Q: What does GGA-PBEsol give for Co1 Pd2 [Immm] ((001) biaxial strain, ε = +1.5%)?
A: The unit-cell edge length a is 2.720 Å, the b is 3.757 Å, the lattice constant c is 7.978 Å, the crystal density is 11.07 g/cm³, the average nearest-neighbour interatomic distance is 2.622 Å and the shortest Co–neighbor distance in the first coordination shell is 2.659 Å.

Q: What does GGA-PBEsol give for Cr1 Pt9 Ti2 [P4/mmm]?
A: The unit-cell edge length a is 3.887 Å, the lattice constant c is 11.67 Å, the crystal density is 17.93 g/cm³, the average nearest-neighbour interatomic distance is 2.724 Å, the shortest Pt–neighbor distance in the first coordination shell is 2.703 Å and the maximum first-shell Pt–neighbour separation r$_{max}$ is 2.781 Å.

Task: estimate the GGA-PBEsol result for FeCo2B [Pnma] (-0.5% biaxial strain in the (100) plane).
Answer: unit-cell edge length a 5.236 Å, b 6.453 Å, lattice constant c 4.326 Å, crystal density 8.386 g/cm³, average nearest-neighbour interatomic distance 2.037 Å and shortest Co–neighbor distance in the first coordination shell 2.019 Å

Task: estimate the r²SCAN result for Ga1 In1 La3 Pt3 Sn1 [Pm].
Answer: unit-cell edge length a 7.544 Å, b 4.190 Å, lattice constant c 7.592 Å, crystal density 10.39 g/cm³, average nearest-neighbour interatomic distance 2.887 Å and β (conventional cell) 119.6 degrees

Task: estimate the GGA-PBEsol result for Cd2 K1 Pb2 Rb3 [Pm].
Answer: unit-cell edge length a 7.051 Å, b 6.605 Å, lattice constant c 7.187 Å, crystal density 4.798 g/cm³, average nearest-neighbour interatomic distance 3.334 Å and β (conventional cell) 104.9 degrees

Task: estimate the GGA-PBEsol result for Mn1 Pt3 [P4/mmm] ((001) biaxial strain, ε = +1.6%).
Answer: unit-cell edge length a 2.784 Å, lattice constant c 7.514 Å, crystal density 18.26 g/cm³, average nearest-neighbour interatomic distance 2.673 Å, shortest Pt–neighbor distance in the first coordination shell 2.636 Å and maximum first-shell Pt–neighbour separation r$_{max}$ 2.808 Å

Q: What does r²SCAN give for Ru1 Sc6 Te2 [P-62m] (uniaxial strain ∥ [1-100]: -0.75%)?
A: The unit-cell edge length a is 7.724 Å, the lattice constant c is 3.844 Å, the crystal density is 5.182 g/cm³, the average nearest-neighbour interatomic distance is 2.828 Å, the shortest Sc–neighbor distance in the first coordination shell is 2.578 Å and the maximum first-shell Sc–neighbour separation r$_{max}$ is 3.503 Å.
In the lab, unstrained Ru1 Sc6 Te2 (P-62m) shows a = 7.689, c = 3.835 Å (polycrystal, 1.5 K, neutron diffraction).

Q: What does GGA-PBE give for Ge2 Mn6 Sn4 Y1 [P6/mmm]?
A: The unit-cell edge length a is 5.347 Å and the lattice constant c is 8.715 Å.
Experimentally, Ge2 Mn6 Sn4 Y1 (P6/mmm) has a = 5.399, c = 8.68 Å (295 K, powder XRD).

Task: estimate the r2SCAN+D3(BJ) result for C2H2N2S2 [Pbca].
Answer: unit-cell edge length a 8.036 Å, b 13.04 Å, lattice constant c 8.579 Å, crystal density 1.746 g/cm³, average nearest-neighbour interatomic distance 1.284 Å and shortest H–neighbor distance in the first coordination shell 1.039 Å
In experiments on it, a = 8.249 Å (single crystal, 296 K, single-crystal diffraction, on the paper's own axes).

Task: estimate the r²SCAN result for CdSn3Se4 [R-3m].
Answer: unit-cell edge length a 4.214 Å, lattice constant c 40.96 Å, crystal density 6.204 g/cm³ and average nearest-neighbour interatomic distance 2.955 Å

Task: estimate the PBE+U result for Fe2 O13 Sr2 Ti4 [C2/m].
Answer: unit-cell edge length a 15.13 Å, b 3.838 Å, lattice constant c 9.352 Å and β (conventional cell) 98.40 degrees

Q: What does HSE06+D3 give for C$_7$H$_5$NO$_5$ [P-1] ((100) biaxial strain, ε = -0.8%)?
A: The unit-cell edge length a is 5.132 Å, the b is 8.725 Å, the lattice constant c is 9.220 Å, the crystal density is 1.719 g/cm³, the average nearest-neighbour interatomic distance is 1.151 Å and the shortest C–neighbor distance in the first coordination shell is 1.078 Å.
In the lab, C7H5NO5 (P-1) shows a = 5.125, b = 8.776, c = 9.267 Å (single crystal, 120 K, single-crystal diffraction, on the paper's own axes).

Task: estimate the r²SCAN result for Nb4Ni [Fmmm].
Answer: unit-cell edge length a 3.418 Å, b 4.314 Å, lattice constant c 22.31 Å, crystal density 8.691 g/cm³ and average nearest-neighbour interatomic distance 2.652 Å

Task: estimate the GGA-PBEsol result for ZrTa2Fe3 [P4/mmm] (+1.2% biaxial strain in the (001) plane).
Answer: unit-cell edge length a 3.078 Å, lattice constant c 9.197 Å, crystal density 11.83 g/cm³, average nearest-neighbour interatomic distance 2.628 Å, shortest Fe–neighbor distance in the first coordination shell 2.591 Å and maximum first-shell Fe–neighbour separation r$_{max}$ 3.078 Å

Task: estimate the r²SCAN result for germanium carbide (GeC) [P3m1].
Answer: unit-cell edge length a 3.228 Å, lattice constant c 13.22 Å, crystal density 5.889 g/cm³, average nearest-neighbour interatomic distance 1.978 Å, shortest Ge–neighbor distance in the first coordination shell 1.977 Å and maximum first-shell Ge–neighbour separation r$_{max}$ 1.988 Å

Q: What does HSE06+D3 give for C1 I1 N1 [R3m]?
A: The unit-cell edge length a is 7.071 Å, the lattice constant c is 5.861 Å, the crystal density is 3.002 g/cm³ and the average nearest-neighbour interatomic distance is 1.439 Å.
When C1 I1 N1 (R3m) is measured, a = 6.87, c = 6.02 Å (hexagonal).

Q: What does r2SCAN+D3(BJ) give for Se1 Te5 Ti3 [P3m1]?
A: The unit-cell edge length a is 3.727 Å, the lattice constant c is 19.61 Å, the crystal density is 6.055 g/cm³, the average nearest-neighbour interatomic distance is 2.714 Å, the shortest Se–neighbor distance in the first coordination shell is 2.551 Å and the maximum first-shell Se–neighbour separation r$_{max}$ is 2.551 Å.

Q: What does GGA-PBEsol give for Cd2 S1 Se1 [P3m1]?
A: The unit-cell edge length a is 4.215 Å, the lattice constant c is 6.884 Å, the crystal density is 5.265 g/cm³ and the average nearest-neighbour interatomic distance is 2.555 Å.

Q: What does r²SCAN give for Mg2 Pb5 S5 Se2 [Cm] (uniaxial strain ∥ [010]: -1%)?
A: The unit-cell edge length a is 18.15 Å, the b is 4.046 Å, the lattice constant c is 10.11 Å, the crystal density is 6.711 g/cm³, the average nearest-neighbour interatomic distance is 2.757 Å and the shortest Se–neighbor distance in the first coordination shell is 2.829 Å.

Task: estimate the r²SCAN result for O4 Se1 Te1 [Ima2] ((100) biaxial strain, ε = -3%).
Answer: unit-cell edge length a 6.765 Å, b 12.17 Å, lattice constant c 4.297 Å, crystal density 5.078 g/cm³, average nearest-neighbour interatomic distance 1.777 Å and shortest Te–neighbor distance in the first coordination shell 1.908 Å
Measurements on unstrained O4 Se1 Te1 (Cc) find a density of 4.927 g/cm³ (X-ray diffraction).

Q: What does HSE06 give for N2 Sc4 Se3 [C2/m]?
A: The unit-cell edge length a is 12.52 Å, the b is 3.684 Å, the lattice constant c is 9.564 Å, the crystal density is 4.308 g/cm³, the average nearest-neighbour interatomic distance is 2.234 Å and the β (conventional cell) is 129.0 degrees.

Q: What does r2SCAN+rVV10 give for Pt3 S2 Se2 Te2 [P3m1] (uniaxial strain ∥ [11-20]: +1.5%)?
A: The unit-cell edge length a is 3.790 Å, the lattice constant c is 15.41 Å, the crystal density is 9.124 g/cm³, the average nearest-neighbour interatomic distance is 2.526 Å, the shortest Te–neighbor distance in the first coordination shell is 2.611 Å and the maximum first-shell Te–neighbour separation r$_{max}$ is 2.635 Å.

Q: What does GGA-PBEsol give for Mn5Co6Si [Immm]?
A: The unit-cell edge length a is 3.952 Å, the b is 5.603 Å, the lattice constant c is 11.88 Å, the crystal density is 8.288 g/cm³, the average nearest-neighbour interatomic distance is 2.415 Å and the shortest Si–neighbor distance in the first coordination shell is 2.411 Å.

Task: estimate the r²SCAN result for In5GaAlN7 [R3m].
Answer: unit-cell edge length a 3.191 Å, lattice constant c 55.10 Å, crystal density 7.883 g/cm³ and average nearest-neighbour interatomic distance 2.239 Å